Calculated properties

Crystal & Space group & Case & Functional & Remark & Result & measured \\
\hline
WCu3 & Fm-3m & -3.6% biaxial strain in the (001) plane, other dimensions held & PET-OMat-S (machine-learned potential) & - & strain energy 45.28 meV/atom; mean biaxial stress (tension positive) -17.15 GPa & - \\
BiO2 & C2/c & - & r²SCAN & - & directionally averaged hole effective mass (harmonic mean) 2.035 mₑ & - \\
Ge2H6O2S & Cmcm & - & r2SCAN+D3(BJ) & - & directionally averaged hole effective mass (harmonic mean) 1.444 mₑ & - \\
tetragonal BaMgNi$_5$P$_2$ & P4/mmm & - & optPBE-vdW & - & D(E) averaged from about 0.2 eV below to about 0.2 eV above E$_F$ 0.638 states/eV per atom & - \\
AgFeRh4Al2 & P4/mmm & - & r²SCAN & - & D(E) averaged from about 0.2 eV below to about 0.2 eV above E$_F$ 0.411 states/eV per atom; DOS spin polarization near E$_F$ -26.60 %; G$_{VRH}$ 83.94 GPa; VRH Young's modulus 221.2 GPa; stiffness matrix element C11 325.6 GPa; stiffness matrix element C12 115.3 GPa & - \\
hexagonal TiN & P6$_3$/mmc & at 1.5 GPa & MS0 & - & atomic volume 9.8 A^3/atom & TiN (Fm-3m) at ambient pressure: volume = 9.49 Å³/atom (diffraction) \\
orthorhombic Y$_2$Co$_8$SiGe & Immm & - & PBEsol+DMFT & - & calculated electronic band gap 0.00 eV & - \\
InAlS2 & Pnma & - & r2SCAN+rVV10 & - & conduction-band effective mass 0.29 mₑ & - \\
orthorhombic NTe & Cmcm & - & r2SCAN+D3(BJ) & - & atomic volume 18.6 A^3/atom & - \\
BeMn3Te4 & P-4m2 & - & SevenNet-0 (machine-learned potential) & not the ground state & atomic volume 29.8 A^3/atom & - \\
orthorhombic Sc$_3$FeO$_6$ & Cmc2$_1$ & - & PET-OMat-S (machine-learned potential) & not the ground state; without LO-TO splitting & highest optical phonon frequency at Γ 672 cm^-1 & - \\
BaSi7P10 & P1 & - & r2SCAN-L & doubtful: it includes the strain energy of another functional's geometry & ΔH$_f$ -0.35 eV atom⁻¹ & - \\
Al₂LuYO₆ & P3̄m1 & - & PBE0-1/3 & - & calculated electronic band gap 6.84 eV & - \\
tetragonal La$_5$InSe$_4$ & I4/m & +2% uniaxial strain along [110] & TM & - & D(E) averaged from about 0.2 eV below to about 0.2 eV above E$_F$ 0.478 states/eV per atom & - \\
monoclinic BaSiP$_2$O$_8$ & C2/m & -2.4% biaxial strain in the (001) plane & r²SCAN & - & atomic volume 12.0 A^3/atom & - \\
NaLiGeTeO6 & R3 & -1% biaxial strain in the (0001) plane & HSE06 & - & conduction-band effective mass 0.48 mₑ & - \\
rhombohedral Tl$_2$O$_6$BrCl & R3m & - & r²SCAN & - & stiffness matrix element C33 23.55 GPa; stiffness matrix element C44 12.19 GPa; Poisson's ratio (Voigt–Reuss–Hill average) 0.289; longitudinal sound speed in the polycrystalline material 2.549 km/s; aggregate shear-wave velocity V$_S$ 1.387 km/s; Debye temperature Θ$_D$ from the average sound velocity 177.3 K & - \\
monoclinic BaPd$_2$As$_2$ & C2/m & at 3 GPa & PBEsol & - & ΔH relative to I4/mmm -27.28 meV/atom & - \\
rhombohedral Pb$_7$Se$_3$Te$_4$ & R3m & - & MACE-MPA-0 (machine-learned potential) & - & bulk modulus B 40 GPa & - \\
tetragonal Ba$_2$SrTlO & P4/mmm & - & HSE06 & - & ΔH$_f$ -1.27 eV atom⁻¹ & - \\
BiTe2 & C2/m & - & WC & doubtful: it includes the strain energy of another functional's geometry & ΔH$_f$ -0.09 eV atom⁻¹ & - \\
tetragonal Ni$_2$CuSn & P4/mmm & - & PBEsol & - & atomic volume 12.8 A^3/atom & Ni2CuSn (Fm-3m): volume = 13.05 Å³/atom (diffraction) \\
tetragonal Zr$_2$TaMn$_3$ & P4/mmm & +1.6% uniaxial strain along [001], other dimensions held & r²SCAN & - & net magnetic moment μ 0.91 Bohr magnetons per atom & - \\
rhombohedral Ga$_4$PBi$_3$ & R3m & - & r²SCAN & - & ΔH$_f$ -0.05 eV atom⁻¹ & - \\
Rh8Cu & I4/mmm & at 8 GPa & PET-MAD-S 1.6 (machine-learned potential) & - & atomic volume 13.1 A^3/atom & - \\
rhombohedral Nb$_3$CrC$_3$ & R3m & - & MS-PBEl & - & D(E) averaged from about 0.2 eV below to about 0.2 eV above E$_F$ 0.286 states/eV per atom & - \\
tetragonal Pd$_6$AuCu & P4/mmm & - & PBEsol & doubtful & D(E) averaged from about 0.2 eV below to about 0.2 eV above E$_F$ 1.029 states/eV per atom & - \\
ZrPtSi & P63mc & - & r²SCAN & - & ΔH$_f$ -1.14 eV atom⁻¹ & - \\
monoclinic Hg$_3$Zn$_2$S$_5$ & Cm & - & HSE06 & - & ΔH$_f$ -0.49 eV atom⁻¹ & - \\
PdSn4 & Ccce & - & MACE-MPA-0 (machine-learned potential) & - & atomic volume 24.6 A^3/atom & volume = 23.55 Å³/atom (diffraction) \\
HfZrCo2Pt2Zn2 & P-4m2 & - & SevenNet-l3i5 (machine-learned potential) & - & bulk modulus B 155 GPa & - \\
rhombohedral CuSiAsS & R3m & - & LDA & doubtful: the gap is so narrow that the bands may be crossed or inverted & calculated electronic band gap 0.11 eV & - \\